Experimentally, unstrained In (I4/mmm) has a band gap of 0 eV (a metal, no gap). When face-centered tetragonal indium metal (uniaxial strain ∥ [001]: -2%) is calculated with HSE06, the computed band gap is 0.00 eV.
We ran LAK on monoclinic Sr2Ge4Sb3As in Cm and found that its computed band gap is 0.21 eV.
When tetragonal LaTaNbAu2 in I-4m2 is calculated with HSE06, the computed band gap is 0.00 eV.
When hexagonal BaNiZn in P6_3/mmc is calculated with LDA, the computed band gap is 0.00 eV.
We ran MN15 on tetragonal Ca3STe2 in I4/mmm (in the Sr3STe2 lattice) and found that its computed band gap is 4.03 eV.
We ran r²SCAN on tetragonal La2PtAg in P4/mmm (in the Y2PtAg lattice) and found that its computed band gap is 0.00 eV.
When trigonal Ti2WAl3 in P-3m1 is calculated with WC, the computed band gap is 0.00 eV.
We ran HSE03 on monoclinic Ti4Co7Ni in P2/m and found that its computed band gap is 0.00 eV.